Q: What does PBEsol give for the yttrium scandium fluoride YScF6 (Fm-3m)?
A: The compression modulus is 86 GPa.

Q: What does optPBE-vdW give for HfVBr6 (P-31m)?
A: The atomic volume is 31.2 Å³ per atom.

Q: What does LDA+SOC give for Ba3Mg3Sb2AsH3 (R3)?
A: The electron band mass is 0.32 m0.

Q: What does PET-OMAD-S (machine-learned potential) give for Zn4GeSe5 (I4)?
A: The ΔE_f is -0.41 eV atom⁻¹.

Task: estimate the SevenNet-0 (machine-learned potential) result for BaBO3 (P1) (remark: without LO-TO splitting).
Answer: top zone-centre optical mode 1362 cm^-1

Task: estimate the HSE06 result for the indium gallium aluminum nitride InGaAlN3 (P3m1) (-2% equibiaxial strain in (11-20)).
Answer: theoretical E_g (direct) 2.038 eV

Task: estimate the r²SCAN+D3(BJ) result for HgZn5S3Se3 (P3m1).
Answer: atomic volume 21.8 Å³ per atom

Task: estimate the rVV10 result for Hf2Te2SeS7 (P1).
Answer: hole effective mass (harmonic mean over directions) 0.221 m0, arithmetic mean of the Voigt and Reuss shear moduli 22.36 GPa, modulus of elasticity (Hill average) 55.32 GPa, maximum phonon frequency at Γ (simulation cell) 305.9 cm^-1, excess enthalpy over a mechanical mixture of C2/m HfTeSe4 and C2/m HfTeS4 -5.808 meV/atom and isotropic Poisson ratio (VRH) 0.237

Q: What does TASK give for GaAl2BAs4 (R3m) (constrained to the GaAl2BP4 lattice)?
A: The theoretical bandgap is 1.12 eV.

Task: estimate the PBEsol+DMFT result for the titanium nickel nitride Ti3NiN (Cmcm).
Answer: theoretical bandgap 0.00 eV

Task: estimate the PBEsol result for ordered Cd0.5Zn0.5Se (P6_3mc) (constrained to the HgZnSe2 lattice).
Answer: theoretical E_g (direct) 0.601 eV
Measurements on unstrained Cd0.5Zn0.5Se (alloy, F-43m) find a band gap of 2.1 eV (experimental value quoted from Adachi's 2009 compilation).

Task: estimate the PET-OMAD-S (machine-learned potential) result for LaAgOS (lanthanum silver oxysulfide) (P4/nmm).
Answer: atomic volume 18.4 Å³ per atom
Measurements on LaAgOS (P4/nmm) find a volume of 18.53 Å³/atom (diffraction).

Q: What does PBEsol give for monoclinic Cu2SiS3 (ε_[001] = +1.2%, uniaxial)?
A: The atomic volume is 17.1 Å³ per atom.

Task: estimate the DD-RSH-CAM result for Cu3VSe3Te (R3m) (on the lattice of Cu3NbSe3Te).
Answer: theoretical E_g (direct) 1.994 eV

Q: What does HSE06+BSE give for zinc-blende ZnS (shear strain of +3% between the [110] and [001] directions)?
A: The BSE refractive index at 589 nm is 2.607.
Experimentally, unstrained ZnS (sphalerite, F-43m) has a refractive index of 2.35 (at 589 nm).

Q: What does HSEsol give for the Hf-Pt-Al compound Hf6PtAl2 (P-62m) (pressurized to 8 GPa)?
A: The atomic volume is 18.8 Å³ per atom.

Q: What does LAK give for Hg3SSeTe (Imm2)?
A: The theoretical bandgap is 0.00 eV.

Task: estimate the r²SCAN result for the lanthanum yttrium oxide La5YO9 (P31m).
Answer: ΔE_f -3.70 eV atom⁻¹

Task: estimate the PBEsol result for the Ti-Ta-Nb-Cu compound Ti2TaNbCu8 (C2/m) (+1% equibiaxial strain in (010)).
Answer: lowest optical phonon frequency at Γ (imaginary shown as negative) 82.13 cm^-1

Q: What does r²SCAN give for the Ni-Pt compound NiPt (Pm-3m)?
A: The mean density of states in a window of roughly ±0.2 eV centred on E_F is 1.502 states/eV per atom.

Task: estimate the HSE06 result for the magnesium mercury sulfide MgHg2S3 (Cc).
Answer: electron band mass 0.16 m0

Q: What does vdW-DF3-opt2 give for L21 TiFe2Sn (shear strain of +5.4% between the [001] and [110] directions)?
A: The mean density of states in a window of roughly ±0.2 eV centred on E_F is 0.276 states/eV per atom, the avg. Fermi velocity v_F is 1.567 10⁵ m/s, the E_strained − E_unstrained is 13.73 meV/atom and the shearing stress (τ) is 6.044 GPa.

Q: What does LDA give for Al2B4As3Sb3 (P3m1)?
A: The atomic volume is 18.5 Å³ per atom.

Task: estimate the PET-OMat-S (machine-learned potential) result for MgCdC2N4 (R-3m) (1 + 1 superlattice).
Answer: atomic volume 12.5 Å³ per atom

Q: What does PBEsol give for ScSbCr2O6 (R3) (remark: not the ground state)?
A: The atomic volume is 10.9 Å³ per atom.

Q: What does AM05 give for CdZn2S2Se (C222) (+0.5% biaxial strain in the (001) plane)?
A: The theoretical E_g (direct) is 0.763 eV.

Task: estimate the r²SCAN result for the silver copper vanadium telluride Ag2CuVTe4 (P-42m) (remark: without LO-TO splitting).
Answer: top zone-centre optical mode 277 cm^-1

Q: What does HSE06 give for the La-In-Sn compound La6InSn3 (Pmm2) (remark: doubtful: it relaxed to a cell whose proportions differ from the given one's by over 8%)?
A: The theoretical bandgap is 0.00 eV.

Task: estimate the PBEsol result for the mercury magnesium zinc selenide Hg3MgZn3Se7 (P1).
Answer: compression modulus 56 GPa

Task: estimate the evGW0@r²SCAN result for ordered Ge0.5Si2.5N4 (F-43m) (pressurized to 4 GPa).
Answer: theoretical bandgap 5.22 eV

Task: estimate the PBEsol result for GaB5P6 (P31m).
Answer: electron band mass 0.30 m0

Q: What does PET-MAD-S 1.6 (machine-learned potential) give for KAgZnSeS (P-1)?
A: The atomic volume is 25.7 Å³ per atom.